Simulation summary

[PET-OMat-S (machine-learned potential)] InAl6Sb7 (R3m): elastic tensor component C44 = 22.77 GPa, isotropic Poisson ratio (VRH) = 0.267, hardness (Vickers, empirical estimate) = 3.866 GPa, polycrystalline longitudinal sound velocity = 4.322 km s⁻¹, transverse sound velocity vt of the polycrystalline aggregate = 2.437 km s⁻¹, Debye temperature from elastic constants = 256.7 K
[PET-OMAD-S+D3(BJ) (machine-learned potential)] TiSnS4 (P3m1): elastic tensor component C44 = 12.28 GPa, isotropic Poisson ratio (VRH) = 0.264
[AM05] wurtzite indium antimonide (remark: doubtful): elastic tensor component C44 = 16.62 GPa, isotropic Poisson ratio (VRH) = 0.298, hardness (Vickers, empirical estimate) = 2.917 GPa, polycrystalline longitudinal sound velocity = 3.479 km s⁻¹, transverse sound velocity vt of the polycrystalline aggregate = 1.866 km s⁻¹, Debye temperature from elastic constants = 188.9 K; vs experiment: InSb (F-43m): Poisson's ratio = 0.298 (isotropic average of measured elastic constants), Knoop hardness = 220 kgf/mm² (25 g load, orientation-dependent), longitudinal speed of sound = 3.59 km/s (293 K), transverse speed of sound = 1.91 km/s (293 K), Debye temperature = 206 K (calorimetric, limit T to 0 K)
[PBEsol] rock-salt TaC (Fm-3m): elastic tensor component C44 = 183.8 GPa, isotropic Poisson ratio (VRH) = 0.228, polycrystalline longitudinal sound velocity = 6.693 km s⁻¹, transverse sound velocity vt of the polycrystalline aggregate = 3.974 km s⁻¹, Debye temperature from elastic constants = 589.8 K; vs experiment: C44 = 153 GPa (B1, single crystal, ultrasonics), Poisson's ratio = 0.24 (experiment of Brown et al. 1966), Debye temperature = 489 K (calorimetric, computed per mole of metal atoms only, low-temperature specific heat)
[PBEsol] PbHgTe2 (P4/mmm), on the lattice of CdHgTe2: elastic tensor component C44 = 6.33 GPa, isotropic Poisson ratio (VRH) = 0.382
[PET-OMat-S (machine-learned potential)] VPbNAs (#156): elastic tensor component C44 = 1.26 GPa, isotropic Poisson ratio (VRH) = 0.442
[PBEsol] rocksalt hafnium nitride (#225): elastic tensor component C44 = 123.9 GPa, isotropic Poisson ratio (VRH) = 0.256, polycrystalline longitudinal sound velocity = 6.103 km s⁻¹, transverse sound velocity vt of the polycrystalline aggregate = 3.495 km s⁻¹, Debye temperature from elastic constants = 513.0 K; vs experiment: C44 = 150 GPa (295 K, neutron scattering), Poisson's ratio = 0.25 (cubic), Debye temperature = 421 K (B1, calorimetric, computed per mole of metal atoms only, low-temperature specific heat)
[MACE-MPA-0 (machine-learned potential)] SnZnTe2 (R-3m): elastic tensor component C44 = 20.00 GPa, isotropic Poisson ratio (VRH) = 0.343, polycrystalline longitudinal sound velocity = 3.205 km s⁻¹, transverse sound velocity vt of the polycrystalline aggregate = 1.566 km s⁻¹, Debye temperature from elastic constants = 172.5 K
[SevenNet-l3i5 (machine-learned potential)] Ga3ScMg2O8 (#166): elastic tensor component C44 = 57.83 GPa, isotropic Poisson ratio (VRH) = 0.309, polycrystalline longitudinal sound velocity = 7.245 km s⁻¹, transverse sound velocity vt of the polycrystalline aggregate = 3.807 km s⁻¹, Debye temperature from elastic constants = 567.3 K
[PET-MAD-S 1.6 (machine-learned potential)] Mg5Se2Te3 (#160): elastic tensor component C44 = 12.92 GPa, isotropic Poisson ratio (VRH) = 0.332, polycrystalline longitudinal sound velocity = 4.068 km s⁻¹, transverse sound velocity vt of the polycrystalline aggregate = 2.042 km s⁻¹, Debye temperature from elastic constants = 218.0 K
[PET-MAD-S 1.6 (machine-learned potential)] WSnLi6S8 (#111): elastic tensor component C44 = 1.28 GPa
[PET-OMat-S (machine-learned potential)] HgCdS2 (#115): elastic tensor component C44 = 25.61 GPa, isotropic Poisson ratio (VRH) = 0.348, polycrystalline longitudinal sound velocity = 3.548 km s⁻¹, transverse sound velocity vt of the polycrystalline aggregate = 1.715 km s⁻¹, Debye temperature from elastic constants = 192.4 K
[PET-OMat-S (machine-learned potential)] AlWHfC (#187): elastic tensor component C44 = 126.2 GPa
[SevenNet-0 (machine-learned potential)] PtNa4O4 (#87): elastic tensor component C44 = 15.13 GPa
[PET-MAD-S 1.6 (machine-learned potential)] Ga2MgAs2 (#166): elastic tensor component C44 = 31.63 GPa
[MACE-MPA-0 (machine-learned potential)] Sn3PbCo3Mn (#146): elastic tensor component C44 = 32.28 GPa, isotropic Poisson ratio (VRH) = 0.390, polycrystalline longitudinal sound velocity = 3.700 km s⁻¹, transverse sound velocity vt of the polycrystalline aggregate = 1.572 km s⁻¹, Debye temperature from elastic constants = 205.4 K
[PBEsol] Pb2ZnPdO6 (#146): elastic tensor component C44 = 25.75 GPa, isotropic Poisson ratio (VRH) = 0.354, polycrystalline longitudinal sound velocity = 4.206 km s⁻¹, transverse sound velocity vt of the polycrystalline aggregate = 1.999 km s⁻¹, Debye temperature from elastic constants = 287.7 K
[PET-OMat-S (machine-learned potential)] YLiS2 (#166): elastic tensor component C44 = 17.81 GPa, isotropic Poisson ratio (VRH) = 0.261, polycrystalline longitudinal sound velocity = 5.097 km s⁻¹, transverse sound velocity vt of the polycrystalline aggregate = 2.897 km s⁻¹, Debye temperature from elastic constants = 350.9 K
[PET-MAD-S 1.6 (machine-learned potential)] ZnSiPAs (#160): elastic tensor component C44 = 40.11 GPa, isotropic Poisson ratio (VRH) = 0.271, polycrystalline longitudinal sound velocity = 5.522 km s⁻¹, transverse sound velocity vt of the polycrystalline aggregate = 3.095 km s⁻¹, Debye temperature from elastic constants = 375.3 K
[PBEsol] niobium phosphide (#109): elastic tensor component C44 = 111.2 GPa, isotropic Poisson ratio (VRH) = 0.262, polycrystalline longitudinal sound velocity = 7.340 km s⁻¹, transverse sound velocity vt of the polycrystalline aggregate = 4.171 km s⁻¹, Debye temperature from elastic constants = 552.9 K; vs experiment: C44 = 109 GPa (tetragonal non-centrosymmetric, single crystal, 77 K, ultrasound pulse-echo)
[PBEsol] Sc3C2I (#164): elastic tensor component C44 = 54.67 GPa, isotropic Poisson ratio (VRH) = 0.221, polycrystalline longitudinal sound velocity = 6.401 km s⁻¹, transverse sound velocity vt of the polycrystalline aggregate = 3.832 km s⁻¹, Debye temperature from elastic constants = 495.8 K
[PET-OMAD-S (machine-learned potential)] MoWTaAs3 (#187): elastic tensor component C44 = 155.4 GPa
[MACE-MPA-0 (machine-learned potential)] ScBi2FeO6 (R3): elastic tensor component C44 = 36.37 GPa, isotropic Poisson ratio (VRH) = 0.324, polycrystalline longitudinal sound velocity = 4.677 km s⁻¹, transverse sound velocity vt of the polycrystalline aggregate = 2.387 km s⁻¹, Debye temperature from elastic constants = 333.0 K
[GFN1-xTB (tight binding)] InAsAl2P4 (#156): elastic tensor component C44 = 27.51 GPa, isotropic Poisson ratio (VRH) = 0.372, polycrystalline longitudinal sound velocity = 5.207 km s⁻¹, transverse sound velocity vt of the polycrystalline aggregate = 2.350 km s⁻¹, Debye temperature from elastic constants = 280.1 K
[SevenNet-l3i5 (machine-learned potential)] GaInCu2O4 (#164): elastic tensor component C44 = 26.78 GPa
[MACE-MPA-0 (machine-learned potential)] Zr5C2O3 (#166): elastic tensor component C44 = 79.48 GPa, isotropic Poisson ratio (VRH) = 0.331, polycrystalline longitudinal sound velocity = 7.007 km s⁻¹, transverse sound velocity vt of the polycrystalline aggregate = 3.525 km s⁻¹, Debye temperature from elastic constants = 504.0 K
[PET-OMat-S+D3(BJ) (machine-learned potential)] rhombohedral antimony selenide: elastic tensor component C44 = 24.09 GPa
[PET-OMat-S (machine-learned potential)] HfBrCl (#129): elastic tensor component C44 = 51.90 GPa
[MACE-MPA-0 (machine-learned potential)] SrAs2O6 (P-31m): elastic tensor component C44 = 41.43 GPa, isotropic Poisson ratio (VRH) = 0.282, polycrystalline longitudinal sound velocity = 6.243 km s⁻¹, transverse sound velocity vt of the polycrystalline aggregate = 3.441 km s⁻¹, Debye temperature from elastic constants = 486.1 K
[PET-OMat-S (machine-learned potential)] Zn7S4Se3 (#160): elastic tensor component C44 = 26.33 GPa
[SevenNet-l3i5 (machine-learned potential)] titanium orthosilicate (#186): elastic tensor component C44 = 21.19 GPa
[SevenNet-l3i5 (machine-learned potential)] SnCSi6 (#111): elastic tensor component C44 = 47.54 GPa, isotropic Poisson ratio (VRH) = 0.326, hardness (Vickers, empirical estimate) = 5.450 GPa, polycrystalline longitudinal sound velocity = 6.550 km s⁻¹, transverse sound velocity vt of the polycrystalline aggregate = 3.326 km s⁻¹, Debye temperature from elastic constants = 415.6 K